Computed values

DFT-r2SCAN run on CaAl2Si2-type BaCd2As2, at 0.5 GPa finished: volume = 27.5 Å³/atom
PET-MAD-S 1.6 (machine-learned potential) run on RbLuTe2 in #194 finished: volume = 35.9 Å³/atom
SOGGA11 run on ZnMoN2 in #194 finished: volume = 9.7 Å³/atom
PET-OMat-S (machine-learned potential) run on tetragonal SiS2 finished: volume = 23.3 Å³/atom [expt.: volume = 21.34 Å³/atom (diffraction)]